GW (G0W0 from HSE06) gives rhombohedral AlInCd3S6 [R3m, #160] (keeping the Zn3InAlS6 lattice) a computed Eg (direct) of 1.049 eV.

hybrid DFT (HSE06) predicts that hexagonal ordered Ba0.5Ca0.5Se [P63/mmc, #194] has a computed Eg (direct) of 3.347 eV.

DD-r2SCANH predicts that cubic AlCa2AsO6 [Fm-3m, #225] (keeping the Sr2AlAsO6 lattice) has a computed Eg (direct) of 4.610 eV.

DFT (LDA) predicts that trigonal ordered Sc0.25Ga0.5Al0.25N [P3m1, #156] has a computed Eg (direct) of 2.698 eV.

HSE12 predicts that rhombohedral ordered Mg0.6Zn0.4S [R3m, #160] (keeping the Cd3Zn2S5 lattice) has a computed Eg (direct) of 3.683 eV.

DFT-PBEsol predicts that tetragonal ordered BeSn0.5Si0.5As2 [I-4, #82] (+1.6% (110) biaxial strain, out-of-plane dimension fixed) has a computed Eg (direct) of 0.926 eV.

hybrid DFT (HSE06) predicts that Li6SbO5I [F-43m] has a computed Eg (direct) of 3.886 eV and a directional harmonic mean hole mass ⟨1/mh*⟩⁻¹ of 2.383 m0.

hybrid DFT (HSE06) predicts that tetragonal Ga2Se2Te [I41md, #109] (uniaxially strained by -0.5% along [001]) has a computed Eg (direct) of 2.688 eV, an energy difference ΔE with respect to the unstrained lattice of 0.089 meV/atom and a uniaxial tensile stress (negative in compression) of -0.193 GPa.

Measurements on unstrained Hf3N4 (I-43d) find a band gap of 2.05 eV (soft X-ray absorption and emission spectroscopy). LC-ωPBE gives cubic Hf3N4 [I-43d] (-3% uniaxial strain along [110]) a computed Eg (direct) of 6.691 eV.

M08-HX gives orthorhombic Al3As2Sb [Imm2, #44] (+3% isotropic strain within the (010) plane) a computed Eg (direct) of 3.850 eV.

hybrid DFT (HSE06) predicts that pyrite FeS2 [Pa-3] (at 15 GPa) has a computed Eg (direct) of 2.076 eV.

DD-RSH-CAM gives monoclinic ordered Mg0.5Cd0.25Zn0.25Te [Cm, #8] a computed Eg (direct) of 2.745 eV.